crystal  symmetry  case  experiment  method  remark  result
Ba-Mn-Bi compound BaMn2Bi2  P-3m1  -  -  HSE06  not the ground state; without LO-TO splitting  ω_max(Γ) 164 1/cm
Ca3MgTe4  P-43m  -  -  PET-OMat-S (machine-learned potential)  -  speed of sound (shear waves, polycrystal) 1.193 km/s; Debye characteristic temperature from elastic data 115.9 K
CaCu2S3SeSi  Cm  -  -  HSE06  -  calculated band-gap energy 2.69 eV
B2LuO6Sc  R-3  uniaxial ε_[0001] = +1%, ε_⊥ = 0  -  HSE06  without LO-TO splitting  ω_max(Γ) 1261 1/cm
Ti-W compound TiW  Fd-3m  -  -  PBEsol  -  near-Fermi-level density of states (DOS, window half-width ≈ 0.2 eV) 1.516 states/eV per atom; mean Fermi speed 4.102 10⁵ m/s
potassium lithium titanium telluride (K2Li2TiTe4)  C222  -  -  r2SCAN+D3(BJ)+SOC  -  formation energy -1.13 eV atom⁻¹
Nb-Mo-Rh-Al compound NbMoRh2Al4  P-4m2  -  -  HSE12s  -  near-Fermi-level density of states (DOS, window half-width ≈ 0.2 eV) 0.470 states/eV per atom
Ti-Nb-Ga compound TiNb6Ga  Amm2  -  -  HSE03+SOC  -  calculated band-gap energy 0.00 eV
half-Heusler AsHfRh  -  -  -  LDA  -  elastic modulus C44 76.26 GPa; Voigt-Reuss-Hill Poisson ratio ν_VRH 0.343; isotropic aggregate V_P 4.846 km/s; speed of sound (shear waves, polycrystal) 2.368 km/s; Debye characteristic temperature from elastic data 303.5 K
ordered Cs0.25K0.25Rb0.5MgP  I4mm  -  -  PBEsol  without LO-TO splitting  ω_max(Γ) 333 1/cm
Ge6SSeTe4  P3m1  (0001) in-plane biaxial strain of -3%  -  rVV10  doubtful: so small a gap may close between the k-points  calculated band-gap energy 0.10 eV
magnesium nickel silicide (Mg2NiSi)  P63/mmc  -  -  HISS  -  calculated band-gap energy 0.00 eV
ordered Hf0.5Zr0.5TaGe  I4mm  uniaxial ε_[110] = +1%, ε_⊥ = 0  -  MACE-MPA-0 (machine-learned potential)  without LO-TO splitting  ω_max(Γ) 222 1/cm
Hf3Ti3Mo2Ga4  C2/m  -  -  r2SCAN  -  mean interatomic distance between titanium and its 14 nearest neighbouring atoms 2.994 angstrom; mean interatomic distance between hafnium and its 14 nearest neighbouring atoms 2.995 angstrom
As4Se7Sn  P-3m1  -  -  HSE06  -  calculated direct band gap 0.607 eV
Gd3Cu2AgO6  C2/m  -  -  PBEsol+SOC  -  calculated band-gap energy 2.06 eV
scandium ruthenium boride (ScRu3B2)  P6/mmm  -  -  PBEsol  -  near-Fermi-level density of states (DOS, window half-width ≈ 0.2 eV) 0.600 states/eV per atom; shear modulus (VRH average) 114.7 GPa; E_Hill 298.6 GPa; elastic modulus C11 377.0 GPa; elastic modulus C12 206.9 GPa; elastic modulus C13 157.9 GPa
Sn2GeSi5  Pm  -  -  PET-MAD-S 1.6 (machine-learned potential)  -  atomic volume 23.9 A^3/atom
Rb-In-Bi compound Rb2InBi  Cmcm  at the lattice parameters of Rb2AuBi  -  r2SCAN  -  average nearest-neighbor distance 3.286 angstrom; average of the 2 shortest interatomic distances from the In site 3.053 angstrom
ordered Mg0.75Cd0.25O  R-3m  -  -  M06-SX  -  calculated band-gap energy 4.31 eV
4H(a)-Se2Ta  -  -3% (0001) biaxial strain, out-of-plane dimension fixed  unstrained Se2Ta (P63/mmc): band gap = 0 eV (a metal, no gap)  HISS+SOC  -  calculated band-gap energy 0.00 eV
sodium indium selenide (NaInSe2)  P-3m1  -  -  r2SCAN  -  lowest zone-center optical phonon frequency (negative if imaginary) 99.74 1/cm; average high-frequency dielectric constant 6.533; long-wavelength index of refraction (isotropic average) 2.556
Co2GeLaSi  I4mm  -  -  AM05  -  atomic volume 16.0 A^3/atom
Al5N2Sb3  Imm2  -  -  MS2  -  near-Fermi-level density of states (DOS, window half-width ≈ 0.2 eV) 0.164 states/eV per atom
ordered Sc0.5In0.5N  R-3m  (0001) in-plane biaxial strain of +0.8%  -  r2SCAN  -  atomic volume 12.2 A^3/atom
fcc Ag  -  (111) in-plane biaxial strain of +3%  unstrained Ag (Fm-3m): electron–phonon coupling constant = 0.11 (tunnelling); unstrained Ag (fcc, Fm-3m): resistivity = 1.63 μΩ cm, resistivity = 1.6 μΩ cm (293 K)  PBEsol  -  phonon-induced electrical resistivity parallel to the basal plane at 300 K 1.950 uOhm cm; ρ_ph(300 K) along c 1.808 uOhm cm; electron-phonon coupling constant λ 0.143; electron mean free path at 300 K 46.49 nm
ordered Sr0.5Ca1.5Zn  P4mm  -  -  PBEsol  -  in-plane ρλ product 16.90 10⁻¹⁶ Ω m²; bulk resistivity × MFP, c direction 19.94 10⁻¹⁶ Ω m²; Voigt-Reuss-Hill Poisson ratio ν_VRH 0.234; isotropic aggregate V_P 3.871 km/s; speed of sound (shear waves, polycrystal) 2.283 km/s; Debye characteristic temperature from elastic data 241.1 K
silver bismuth telluride (Ag3BiTe4)  I-42m  -  -  TM  -  atomic volume 32.9 A^3/atom
Al2B2CaO7  R32  -  -  MACE-MPA-0 (machine-learned potential)  -  formation energy -3.02 eV atom⁻¹
sodium gallium indium fluoride (NaGaIn2F6)  R-3m  -  -  PET-MAD-S 1.6 (machine-learned potential)  -  atomic volume 14.9 A^3/atom
CNaOP  R-3  -  -  HSE06  -  calculated direct band gap 4.126 eV
Ba3CoN2O  P4/mmm  -  -  PBEsol+SOC  -  net spin moment 0.22 Bohr magnetons per atom